Within RPBE, a (111)-oriented surface of YB₆ (Pm-3m) (remark: on (111), next to B and Y) is found to have a RPBE energy barrier for dissociative chemisorption of N₂(g) of 1.97 eV and a RPBE dissociative adsorption energy of N₂ (adjacent fragments) of -1.28 eV. Zr6GeBiN2 (Pmmn) was studied in a learned potential, on slabs that it relaxed and DFT didn't, where its Wulff-averaged surface energy from slabs optimized by a machine learning interatomic potential without DFT relaxation equals 1.78 J/m², its percentage area of the dominant form in the equilibrium habit, from slabs optimised with a machine-learned interatomic potential and not DFT equals 27 %, its Wulff shape flatness (MLIP-relaxed slabs, no DFT relaxation) equals 1.27, its Wulff shape elongation (MLIP-relaxed slabs, no DFT relaxation) equals 1.18 and its sphericity of the equilibrium crystal shape from slabs relaxed with a machine-learning potential rather than DFT equals 0.93. Measurements on Li2Te (Fm-3m) find a formation enthalpy of -85 kcal/mol (298 K). antifluorite Li₂Te (Fm-3m) was studied in r2SCAN+rVV10, where its ΔHf equals -1.18 eV per atom. The (0001) surface of Ta4Nb4Ge3C6 (P-6m2) was studied in r²SCAN, where its electron work function equals 5.62 eV. Within r2SCANh, K₃LaIrO₆ (R-3c) is found to have a volume per atom of 16.9 Å³/atom. Cd₆AuScZrTi₇O₂₄ (R3) was studied in r²SCAN, where its volume per atom equals 11.9 Å³/atom. Within LDA, Pd₅Cd (C2/m) is found to have a volume per atom of 14.7 Å³/atom. A (410)-oriented surface of CaFe2O4-type SrIn₂O₄ was studied in r²SCAN, where its surface energy γ equals 1.26 J/m². When Cs2PdI2Cl4 (I4/mmm) is measured, the volume is 33.15 Å³/atom (diffraction). Within HSEsol, Cs₂PdI₂Cl₄ (I4/mmm) is found to have a volume per atom of 32.2 Å³/atom. In the lab, Ni (Fm-3m) shows a density of 8.9 g/cm³ (fibre) and a cohesive energy of 4.46 eV per atom. Ni (P63/mmc) was studied in r²SCAN, where its calculated density equals 9.24 g/cc, its formation energy with respect to competing phases equals 17 meV/atom, its cohesive energy equals 4.64 eV per atom and its electronic density of states at the Fermi level N(EF) equals 1.30 per eV per atom. Within the study of adsorption in HSE06+D4 (starting from r2SCAN's structures), a (001)-oriented surface of GaTiTe (P4/nmm) is found to have an adsorption energy ΔE_Cl calculated with HSE06+D4 of -0.21 eV. Ba₂Sr₃Ni₂Sc₄Si₂O₁₀ (I4/mmm) was studied in r²SCAN, where its calculated density equals 4.92 g/cc, its formation energy with respect to competing phases equals 21 meV/atom, its cohesive energy equals 5.99 eV per atom and its electronic density of states at the Fermi level N(EF) equals 0.09 per eV per atom. Within r²SCAN, MnGaO3 (C2/m) is found to have a bulk modulus B0 of 132 GPa. LiSi2N3 (Cmc21) was studied in LDA, where its calculated smallest direct gap equals 5.48 eV. Within r2SCAN, against HSE06's band edges, a N dopant on an O site (N_{O}) in MgAlBO₄ (P1) is found to have a donor ionisation energy (EC − ED) of 6.46 eV, an acceptor level position above Ev of 2.68 eV and a depth of the deepest energy level introduced by nitrogen of 2.68 eV. NbMoAs₂S₄ (P-1) was studied in r²SCAN, where its ΔHf equals -0.80 eV per atom. Bi₃ScS₆ (P2₁/c) was studied in r2SCAN+rVV10, where its calculated energy band gap equals 1.88 eV. Within r2SCAN+rVV10, Na2Ni2Rh2AlSi3 (P4mm) is found to have a shear modulus G of 40 GPa and a Young's modulus of 102 GPa. Within r2SCAN+rVV10, CsSc₁₂Si₂Te₁₂ (P2/m) is found to have a ΔHf of -1.30 eV per atom. Within r²SCAN, ScZrC (R-3m) is found to have a calculated density of 4.70 g/cc, a formation energy with respect to competing phases of 45 meV/atom, a cohesive energy of 6.43 eV per atom and an electronic density of states at the Fermi level N(EF) of 0.46 per eV per atom. BaSrPt2O6 (Pmmn) was studied in HSE06, where its calculated smallest direct gap equals 2.64 eV. Within r²SCAN, Sr₂CaAl₂N₄ (C2/c) is found to have a bulk modulus B0 of 110 GPa. Within r²SCAN, NdLuO₃ (Pnma) is found to have a total (electronic + ionic) dielectric constant of 27.0. Within r²SCAN, the (10-2) surface of FeCo6Ge3 (P21/m) is found to have a surface energy γ of 1.32 J/m². Within r²SCAN, SrCoSi (P4/nmm) is found to have a shear modulus G of 30 GPa and a Young's modulus of 74 GPa. A (010)-oriented surface of B₄C (Cm) was studied in r²SCAN, where its ionization potential (IP) equals 5.53 eV. A neutral Cu vacancy in Cu3ZnAl2Si5AsP12 (I-4) (Cu-rich) was studied in r²SCAN, where its formation energy E_f equals 1.74 eV. Within r²SCAN, CsTlTi₂O₅ (P2₁/c) is found to have a calculated density of 5.20 g/cc, a formation energy with respect to competing phases of 30 meV/atom and a cohesive energy of 5.60 eV per atom. Within r2SCAN+rVV10, a (101)-oriented surface of orthorhombic InS is found to have an ionization potential (IP) of 5.46 eV. delafossite CuCoO2 (R-3m) was studied in r²SCAN, where its shear modulus G equals 78 GPa and its Young's modulus equals 207 GPa. Within r2SCAN+rVV10, ZnBe₃O₄ (I-42m) is found to have a volume per atom of 7.9 Å³/atom. Within r2SCAN+U, CsFeTi₂O₆ (Immm) is found to have a largest atomic magnetic moment of 3.90 μB, a spontaneous magnetization of 0.00 T and an energy change from FM to the most stable non-FM ordering of -75 meV per magnetic atom.